DFT results

LuBi3Ta12O36 [Cm]
functional: r2SCANh
cell volume per atom: 13 Å3/atom

AlB2-type ScB2 [P6/mmm, no. 191], without spin polarization
functional: DFT (r2SCAN)
cell volume per atom: 10 Å3/atom
measured: ScB2 (P6/mmm): volume = 10.08 Å³/atom (diffraction)

Ba4Ir3O10 [P21/c]
functional: DFT (r2SCAN)
cell volume per atom: 15 Å3/atom
measured: volume = 15.01 Å³/atom (diffraction)

Mg6GaSn2 [Immm, no. 71]
functional: OFR2
cell volume per atom: 24 Å3/atom

Hf2CN [R-3m, no. 166]
functional: r2SCAN+rVV10
cell volume per atom: 12 Å3/atom

ScAgGe [P6_3/mmc, no. 194], without spin polarization
functional: DFT (r2SCAN)
cell volume per atom: 18 Å3/atom

Mg16HfSn7Ge8P32 [I-4, no. 82]
functional: r2SCANh
cell volume per atom: 23 Å3/atom

PdSnF6 [R-3, no. 148]
functional: r2SCAN+rVV10
cell volume per atom: 14 Å3/atom

Zn3WN4 [Pmm2]
functional: hybrid DFT (HSE06)
cell volume per atom: 13 Å3/atom

K2Ni12As7 [P-6]
functional: DFT (r2SCAN)
cell volume per atom: 14 Å3/atom
measured: volume = 13.72 Å³/atom (diffraction)

TiTcGa [I4mm, no. 107]
functional: DFT (r2SCAN)
cell volume per atom: 15 Å3/atom

BaPdF4 [I4/mcm, no. 140]
functional: hybrid DFT (HSE06)
cell volume per atom: 18 Å3/atom

PtS [P4_2/m, no. 84]
functional: DFT (r2SCAN)
cell volume per atom: 17 Å3/atom
measured: PtS (P42/mmc): volume = 18.36 Å³/atom (diffraction)

ordered Zr0.5Ti0.5Ni [Amm2, no. 38]
functional: DFT (r2SCAN)
cell volume per atom: 15 Å3/atom

ThOs4B4 [P4_2/n, no. 86]
functional: r2SCAN+rVV10
cell volume per atom: 13 Å3/atom

ordered Fe3Ge0.5Si0.5 [P4/mmm, no. 123]
functional: DFT (r2SCAN)
cell volume per atom: 12 Å3/atom

Cu16Zn7NiSn8S32 [P1, no. 1]
functional: DFT (r2SCAN)
cell volume per atom: 20 Å3/atom

Rh7Ir3 [C2/m, no. 12]
functional: DFT (PBEsol)
cell volume per atom: 14 Å3/atom

rhombohedral B4C [R-3m]
functional: DFT (r2SCAN)
cell volume per atom: 7 Å3/atom

LaBi3Te6 [P2_1/m, no. 11]
functional: r2SCAN+rVV10
cell volume per atom: 36 Å3/atom

Pd3P2S8 [P-3m1]
functional: r2SCAN+rVV10
cell volume per atom: 23 Å3/atom
measured: volume = 22.54 Å³/atom (diffraction)

Ba4As2Se [I-42d], no spin
functional: DFT (r2SCAN)
cell volume per atom: 35 Å3/atom

La2O [R-3m]
functional: DFT (r2SCAN)
cell volume per atom: 26 Å3/atom

HgZn15O16 [Cm]
functional: r2SCANh
cell volume per atom: 12 Å3/atom